{"compound": "ordered Sc₀.₅Ga₀.₅N", "space_group": "P4/mmm", "method": "MACE-MPA-0 (machine-learned potential)", "cell volume per atom [Å3/atom]": 11}
{"compound": "perovskite lanthanum titanium trioxide", "space_group": "Pnma", "method": "DFT-PBEsol", "cell volume per atom [Å3/atom]": 12, "measured": "volume = 12.52 Å³/atom (diffraction)"}
{"compound": "ordered MoS₁.₅Se₀.₅", "space_group": "Pm", "method": "PBE+D3(BJ)", "cell volume per atom [Å3/atom]": 18}
{"compound": "AuGa2", "space_group": "I4/mcm", "method": "DFT-PBE", "cell volume per atom [Å3/atom]": 19, "measured": "AuGa2 (Fm-3m): volume = 18.57 Å³/atom (diffraction)"}